Computed values

ScPS₂Se₂ (space group No. 5) was studied in GGA-PBEsol, where its polycrystalline transverse sound velocity equals 2.101 km s⁻¹ and its elastic Debye temperature θD equals 241.7 K. TaRu₂Si (space group No. 123) was studied in GGA-PBEsol, where its (ρλ)_avg over directions equals 8.513 10⁻¹⁶ Ω m², its basal-plane resistivity scaling figure of merit (ρ0λ) equals 6.894 10⁻¹⁶ Ω m², its ρλ product along [001] equals 16.05 10⁻¹⁶ Ω m², its Poisson's ratio (Voigt–Reuss–Hill average) equals 0.323, its speed of sound (longitudinal, polycrystalline) equals 5.891 km s⁻¹ and its polycrystalline transverse sound velocity equals 3.012 km s⁻¹. Within Stillinger-Weber (force field), Cd₃Zn₃S₂Te₄ (space group No. 8) (+0.5% biaxial strain in the (001) plane) is found to have a lowest q = 0 optical phonon frequency ν_opt (minus sign if imaginary) of 51.03 1/cm. Within LDA, TiPdCu (space group No. 107) is found to have a mean density of states in a window of roughly ±0.2 eV centred on EF of 0.652 states/eV per atom and an average electron speed at the Fermi level of 2.741 10⁵ m/s. Within r²SCAN, Ti₄IrAg (space group No. 123) (remark: without LO-TO splitting) is found to have a highest phonon wavenumber at q = 0 (without LO–TO splitting) of 348 1/cm. InGaAl₂N₄ (space group No. 121) (-2.4% biaxial strain in the (001) plane) was studied in mBEEF, where its volume equals 11.5 Å^3/atom. FeB-type titanium monosilicide (space group No. 62) (+1% biaxial strain in the (001) plane) was studied in GGA-PBEsol, where its mean density of states in a window of roughly ±0.2 eV centred on EF equals 0.300 states/eV per atom, its energy relative to the unstrained structure equals 2.947 meV per atom and its average in-plane stress (tensile positive) equals 3.221 GPa. Within r²SCAN, zinc-blende indium antimonide (space group No. 216) (-2% uniaxial strain along [110]) is found to have a lowest q = 0 optical phonon frequency ν_opt (minus sign if imaginary) of 174.5 1/cm, a lattice thermal conductivity (κxx + κyy + κzz)/3 at room temperature of 16.22 W/(m·K) and an average lattice thermal conductivity of the isotopically pure crystal at room temperature of 16.33 W/(m·K). Experiment gives unstrained InSb (F-43m) a thermal conductivity of 0.17 W/(cm K) (273 K). Within r²SCAN, Ga₂TeS (space group No. 160) is found to have a lowest q = 0 optical phonon frequency ν_opt (minus sign if imaginary) of 69.61 1/cm. Within GGA-PBEsol, ideal β-cristobalite GeO2 (space group Fd-3m) is found to have a maximum phonon frequency at Γ (simulation cell) of 1082 1/cm. Within r²SCAN, tetragonal zinc diphosphide (+3% biaxial strain in the (001) plane) is found to have a volume of 20.4 Å^3/atom. As measured, unstrained ZnP2 (P41212) has a volume of 19.99 Å³/atom (diffraction). Within GGA-PBEsol, lithium gallium selenide (space group No. 115) (remark: doubtful) is found to have a reciprocal of the direction-averaged inverse hole effective mass of 0.437 m_0. Within GGA-PBEsol, CaZn2P2 (space group P-3m1) (+3% biaxial strain in the (0001) plane, other dimensions held) is found to have an energy relative to the unstrained structure of 18.63 meV per atom and an average in-plane stress (tensile positive) of 5.173 GPa. Zr3CoNi2Si3 (space group P-62m) was studied in GGA-PBEsol, where its C33 equals 253.9 GPa, its C44 equals 117.7 GPa, its Poisson's ratio (Voigt–Reuss–Hill average) equals 0.291, its speed of sound (longitudinal, polycrystalline) equals 6.578 km s⁻¹, its polycrystalline transverse sound velocity equals 3.571 km s⁻¹ and its elastic Debye temperature θD equals 487.2 K. Within GGA-PBEsol, Mg₂CdHgTe₄ (space group No. 156) (remark: doubtful) is found to have a mean electronic dielectric constant ε∞ of 8.300 and a mean long-wavelength refractive index of 2.881. Mg₂HgZn₂Te₅ (space group No. 160) was studied in r²SCAN, where its volume equals 32.0 Å^3/atom. Within PBEsol+DMFT, LaNi₂As₂ (space group No. 164) (on the lattice of SrNi2As2) is found to have a largest persistent d-electron local moment in the paramagnet of 0.084 Bohr magnetons, a largest instantaneous d-shell magnetic moment of 1.032 Bohr magnetons and a m*/m_band of 1.292. LiSe₃S₅ (space group No. 1) was studied in r²SCAN+D3(BJ) (remark: doubtful: this method may have relaxed the cell to another structure than the given one), where its volume equals 22.8 Å^3/atom. RbNaPH (space group No. 156) was studied in GGA-PBEsol, where its volume equals 24.0 Å^3/atom. Within r²SCAN, NiCo₅ (space group No. 10) (remark: without LO-TO splitting) is found to have a highest phonon wavenumber at q = 0 (without LO–TO splitting) of 280 1/cm. Hf3ZrCN3 (space group Pm-3m) (+0.8% biaxial strain in the (110) plane) was studied in HSE, where its theoretical bandgap equals 0.00 eV. Within r²SCAN+SOC, Sr4ZrPb3O12 (space group P-1) (+1.6% biaxial strain in the (010) plane, other dimensions held) is found to have an energy relative to the unstrained structure of 6.866 meV per atom and an average in-plane stress (tensile positive) of 4.575 GPa. YScGa (space group P4/nmm) was studied in r²SCAN, where its formation enthalpy equals -0.55 eV atom⁻¹. Within r²SCAN, Zr₆Al₂GaC₃ (space group No. 12) (-1% biaxial strain in the (001) plane) (remark: without LO-TO splitting) is found to have a highest phonon wavenumber at q = 0 (without LO–TO splitting) of 597 1/cm.